{"formula": "Ba2O6PdZr", "sg": "Fm-3m, no. 225", "xc": "DFT (LDA)", "remark": "doubtful", "direction-averaged optical dielectric constant": 6.777, "long-wavelength index of refraction (isotropic average)": 2.603}
{"formula": "GeO7Sc2Ti", "sg": "Cm, no. 8", "xc": "DFT-r2SCAN", "remark": "doubtful: the cell and its end members may not have kept one structure", "formation energy referenced to the C2/m phases of Sc2Ge2O7 and Sc2Ti2O7 [meV/atom]": -4.697}
{"formula": "trigonal AgC2N3", "sg": "P3121", "case": "+1% uniaxial strain along [1-100]", "xc": "DFT-PBEsol", "calculated min. direct gap [eV]": 3.112}
{"formula": "Ca2GaIrRuSi", "sg": "Pmm2, no. 25", "case": "+2.25% shear strain between [010] and [100]", "xc": "PET-MAD-S 1.6 (machine-learned potential)", "lowest zone-center optical phonon frequency (negative if imaginary) [1/cm]": 123.8}
{"formula": "N6Zn", "sg": "P21/c, no. 14", "xc": "r2SCAN+D3(BJ)", "atomic volume [Å3/atom]": 13.5}
{"formula": "Cd2Y", "sg": "Fd-3m, no. 227", "xc": "DFT-PBEsol", "ΔHf [eV per atom]": -0.32}
{"formula": "Ba2S3Sr", "sg": "Immm, no. 71", "xc": "r2SCAN+rVV10", "ΔHf [eV per atom]": -2.50}
{"formula": "LiBiS2", "sg": "R-3m", "case": "+0.75% biaxial strain in the (0001) plane", "xc": "DFT (LDA)", "calculated min. direct gap [eV]": 1.139}
{"formula": "HfPtSSe3", "sg": "P3m1", "xc": "HSE06+D3", "remark": "without LO-TO splitting", "top zone-centre optical mode [1/cm]": 313}
{"formula": "Cd2Se3Zn", "sg": "Cmc21, no. 36", "xc": "DFT-r2SCAN", "remark": "without LO-TO splitting", "top zone-centre optical mode [1/cm]": 218}
{"formula": "A15 Cr3Si", "xc": "DFT-HSE06", "atomic volume [Å3/atom]": 11.0, "measured": "volume = 11.81 Å³/atom (diffraction)"}
{"formula": "Pd3Se4V", "sg": "P-43m, no. 215", "xc": "DFT-r2SCAN", "atomic volume [Å3/atom]": 24.9}